Co2TiGa (space group Fm-3m) by HSEsol → local spin moment on Co 1.53 μB
γ-Si3N4 (space group Fd-3m) by optB86b-vdW → longitudinal sound speed cl 12.6 km/s, transverse acoustic velocity 7.98 km/s, characteristic Debye temperature Θ 1273 K; vs lab value: longitudinal speed of sound = 12.55 km/s (cubic spinel (gamma), ceramic, Brillouin scattering), transverse speed of sound = 7.84 km/s (cubic spinel (gamma), ceramic, Brillouin scattering); Si3N4 (amorphous): Debye temperature = 985 K
K2Mg(CO3)2 (space group R-3m) by LAK → ΔEf -2.10 eV atom⁻¹
rutile-type MnF2 by LDA → elastic modulus C33 176 GPa, elastic modulus C44 26.2 GPa, elastic modulus C66 74.1 GPa; vs lab value: C33 = 162.8 GPa (rutile, single crystal, ultrasonic light diffraction), C44 = 31.85 GPa (rutile, single crystal, 300 K, ultrasonic velocity), C66 = 74.42 GPa (single crystal, 200 K, ultrasonic velocity)
stibiocolumbite (NbSbO4) by revPBE+D3 → static k value 63.4
alpha-NiS (space group P63/mmc) by HSE06+D3 (remark: D3 may have made this false) → isotropic modulus of rigidity 58.4 GPa, Young's modulus (isotropic average) 151 GPa, orientation-averaged Poisson's ratio 0.292, elastic modulus C11 202 GPa, elastic modulus C12 82.7 GPa, elastic modulus C13 78.2 GPa
cubic TaTl3S4 (space group I-43m) by PBE → calculated band gap 2.55 eV; vs lab value: optical gap = 2.6 eV (optical transmittance edge)
cubic WNa2O4 by optB88-vdW → ΔEf -2.39 eV atom⁻¹; vs lab value: formation enthalpy = -1542 kJ/mol (298 K, Kubaschewski's thermochemical tables)
beta-brass (ZnCu) by PBE → isotropic modulus of rigidity 32.8 GPa, Young's modulus (isotropic average) 90.0 GPa, orientation-averaged Poisson's ratio 0.370, elastic modulus C11 122 GPa, elastic modulus C12 112 GPa, elastic modulus C13 112 GPa; vs lab value: shear modulus = 36.9 GPa (298 K, Hill average of single-crystal elastic constants, ultrasonic), Poisson's ratio = 0.356 (298 K, adiabatic, Hill average of single-crystal elastic constants, ultrasonic), C11 = 127.9 GPa (beta-brass, single crystal, 298 K, ultrasonic pulsing), C12 = 109.7 GPa (bcc, single crystal, ordered); ZnCu (bcc): Young's modulus = 98.067 GPa (polycrystal)
tetragonal MoCdTeO6 (space group P-421m) by r2SCAN+rVV10 → cell volume per atom 13.8 Å3/atom; vs lab value: volume = 14.07 Å³/atom (293 K, diffraction)
tetragonal CuLaOTe (space group P4/nmm) by vdW-DF-cx → unit-cell edge length a 4.150 Å, lattice parameter c 9.165 Å; vs lab value: a = 4.181, c = 9.342 Å (Rietveld refinement of powder diffraction)
orthorhombic Fe4O5 (space group Cmcm) by PBE0 → net magnetization 0.53 Bohr magnetons per atom